Crystal & Space group & Case & Functional & Remark & Result & measured \\
\hline
HgNa2SiS3Se & Cm, #8 & - & HSE06 hybrid DFT & - & calculated E_gap 2.1 eV & - \\
Ti2ZrHfS8 & P3m1, #156 & [11-20] axis strained uniaxially by -1% & rVV10 & without LO-TO splitting & highest optical phonon frequency at Γ 357 1/cm & - \\
PtNiMnSc & F-43m, #216 & - & MACE-MPA-0 (machine-learned potential) & - & G_Hill 26.16 GPa; VRH Young's modulus 73.85 GPa; stiffness matrix element C11 146.9 GPa; stiffness matrix element C12 134.9 GPa; stiffness matrix element C44 61.41 GPa; Poisson's ratio from the Hill-averaged bulk and shear moduli 0.411 & - \\
hcp Ni & P63/mmc, #194 & strained +3% in shear between [1-100] and [11-20] & ADP (force field) & - & energy relative to the unstrained structure 2.353 meV per atom; τ 2.291 GPa & - \\
CuSeO3 & P-1 & at 2 GPa & HSE03 & not the ground state & maximum site-projected spin moment 0.749 μ_B & CuSeO3 (P21/c): ordered moment 0.73 μB (for Cu, the larger of two copper sites' moments, at 1.5 K, by neutron diffraction, on a powder and a single crystal) \\
antiperovskite TlY3C & Pm-3m, #221 & - & PET-OMAD-S (machine-learned potential) & - & V/N 23 Å3/atom & - \\
AuNi4Sc & F-43m, #216 & +3.6% strain along [111], no Poisson relaxation & r2SCAN meta-GGA & - & lowest zone-center optical phonon frequency (negative if imaginary) 99.21 1/cm & - \\
Cd2Si2PSbAs2 & C2, #5 & +2% strain along [010], no Poisson relaxation & r2SCAN meta-GGA & - & lowest zone-center optical phonon frequency (negative if imaginary) 51.24 1/cm & - \\